Within DFT (r2SCAN), BaAgBi in P63/mmc is found to have a V/N of 33.5 Å³/atom. In experiments on BaAgBi (P63/mmc), the volume is 32.17 Å³/atom (293 K, diffraction).
Within DFT (r2SCAN), hexagonal SrCo₂H₆ in P6₃/mcm, #193 is found to have a V/N of 9.1 Å³/atom.
Within r2SCAN+rVV10, tetragonal Ba₂CuO₂Cl₂ in I4/mmm, #139 is found to have a V/N of 19.6 Å³/atom.
Within r2SCAN+rVV10, triclinic NiSe₂I₂Br₄ in P1̄, #2 is found to have a mass per unit volume of 4.55 g cm⁻³, a ΔE vs. competing phases of 103 meV atom⁻¹ and a cohesive energy per atom of 2.30 eV per atom.
cubic ScIr₂Al in Fm3̄m, #225 was studied in DFT (r2SCAN), where its mass per unit volume equals 12.72 g cm⁻³, its ΔE vs. competing phases equals -10 meV atom⁻¹, its cohesive energy per atom equals 6.56 eV per atom and its density of states at the Fermi level equals 0.06 per eV per atom.
Within hybrid DFT (HSE06), TlAlTe2 in I-42d is found to have a calculated Eg (direct) of 2.39 eV.
cubic TlCdCl₃ in Pm3̄m, #221 was studied in DFT (r2SCAN), where its magnetic moment equals 0.00 μB per atom.
Within r2SCAN+U, monoclinic NaCoFeO₄ in Pc, #7 is found to have a mass per unit volume of 4.36 g cm⁻³ and a ΔE vs. competing phases of 58 meV atom⁻¹.
Within r2SCAN+rVV10, tetragonal RbFe₂P₂ in I4/mmm, #139 is found to have a calculated VBM–CBM gap of 0.00 eV.
Within hybrid DFT (HSE06), orthorhombic LiNdGeO₄ in Pbcn, #60 is found to have a formation energy of -2.55 eV per atom.
monoclinic Lu₂Ru₃B₁₀ in P2/m, #10 was studied in DFT (PBE), where its mass per unit volume equals 8.71 g cm⁻³, its ΔE vs. competing phases equals 141 meV atom⁻¹, its cohesive energy per atom equals 6.50 eV per atom and its density of states at the Fermi level equals 0.36 per eV per atom.
NaV2F6 in P-31m was studied in r2SCAN+rVV10, where its formation energy equals -3.18 eV per atom.
Within r2SCANh, BiTaO4 in Pnc2 is found to have a formation energy of -2.35 eV per atom.
Within DFT (PBE), hexagonal Nd₂Zn₆Ge₃ in P6̄2m, #189 is found to have a shear modulus G of 50.5 GPa and a modulus of elasticity in tension of 124 GPa.
monoclinic KCrUO₆ in P2₁/c, #14 was studied in r2SCAN+U, where its V/N equals 15.6 Å³/atom. As measured, it has a volume of 15.29 Å³/atom (293 K, diffraction).
Within DFT (r2SCAN), orthorhombic Pb₂MgWO₆ in Pnnm, #58 is found to have a mass per unit volume of 9.38 g cm⁻³ and a cohesive energy per atom of 5.32 eV per atom. Experiment gives Pb2MgWO6 (C2221) a density of 9190 kg/m³, or 9.19 g/cm³.
tetragonal Li₂ZrF₆ in P4₂/mnm, #136 was studied in DFT (r2SCAN), where its calculated VBM–CBM gap equals 7.30 eV.
Within r2SCAN+U+rVV10, monoclinic LaVO₃ in C2/c, #15 is found to have a calculated Eg (direct) of 1.33 eV.
Within DFT (r2SCAN), BaFeH8 in P4/nmm is found to have a mass per unit volume of 3.62 g cm⁻³, a ΔE vs. competing phases of 8 meV atom⁻¹ and a cohesive energy per atom of 2.78 eV per atom.
monoclinic PuO₂(OH)₂ in Pc, #7 was studied in r2SCAN+rVV10, where its formation energy equals -1.96 eV per atom.
monoclinic KY(SO₄)₂ in C2, #5 was studied in DFT (PBEsol), where its calculated VBM–CBM gap equals 5.50 eV.
Within DFT (r2SCAN), tetragonal La₂Cu₂O₅ in P4₂/m, #84 is found to have a largest local moment of 0.56 Bohr magnetons, a saturation magnetization of 0.00 T and a magnetic energy difference ΔE = E_other − EFM (lowest-energy other order) of -31 meV per magnetic atom.
orthorhombic ThTiN₃ in Pbam, #55 was studied in DFT (r2SCAN), where its V/N equals 12.7 Å³/atom.
Within DFT (r2SCAN), monoclinic LiO₃ in Cm, #8 is found to have a mass per unit volume of 2.43 g cm⁻³, a ΔE vs. competing phases of 144 meV atom⁻¹ and a cohesive energy per atom of 3.16 eV per atom.